1. In5AlN6 (space group Cm): PET-OMAD-S (machine-learned potential) formation energy -0.22 eV per atom
2. MgZn3O4 (space group Amm2): LDA (VWN) mean electron effective mass 0.21 electron masses
3. NbMoCSi (space group R3m), -1.2% biaxial strain in the (11-20) plane: DFT (r2SCAN) lattice constant a 3.114 Å, lattice constant c 19.04 Å, density 7.036 g/cm³, mean distance to the nearest neighbour 2.251 Å, shortest distance from C to its first shell of neighbours 2.100 Å, longest distance from C to its first shell of neighbours 2.176 Å
4. Pr2CuO4 (praseodymium copper oxide) (space group I4/mmm): SCAN net magnetic moment 0.52 μB per atom
5. hcp Sn (space group P63/mmc): DFT-PBE (remark: doubtful) mean Fermi velocity 11.53 10⁵ m/s
6. CdZn5O6 (cadmium zinc oxide) (space group Cm), -1.2% biaxial strain in the (100) plane: PET-OMAD-S (machine-learned potential) energy relative to the unstrained cell 2.298 meV/atom, mean in-plane stress, positive in tension -2.450 GPa
7. Au3Ag3In2 intermetallic (space group Pmm2): DFT-PBEsol density 13.08 g/cm³, mean distance to the nearest neighbour 2.861 Å, lattice constant a 3.014 Å, lattice constant b 9.245 Å, lattice constant c 5.213 Å, mean distance from the In site to its 12 nearest neighbours 2.971 Å
8. BaMn2Sb2 (barium manganese antimonide) (space group I4/mmm): DFT (LDA) (remark: not the ground state) density of states within about 0.2 eV of the Fermi level 1.005 states/eV per atom, spin polarisation near the Fermi level -32.62 %, largest spin moment on one atom 3.134 μB [observed: ordered moment 3.83 μB (tetragonal ThCr2Si2-type, single crystal, for Mn, 6 K, single-crystal neutron diffraction)]
9. Nb3Ru6Co2Ni intermetallic (space group Pmm2), at 8 GPa: DFT-PBE volume 13.5 Å³ per atom
10. IrCo4 (space group I4/mmm): MACE-MPA-0 (machine-learned potential) formation energy 0.06 eV per atom
11. SnSSe, nanosheet: DFT-PBE ionization potential 6.00 eV
12. CrN (chromium nitride) (space group I4/mmm): DFT (r2SCAN) elastic Debye temperature 891.1 K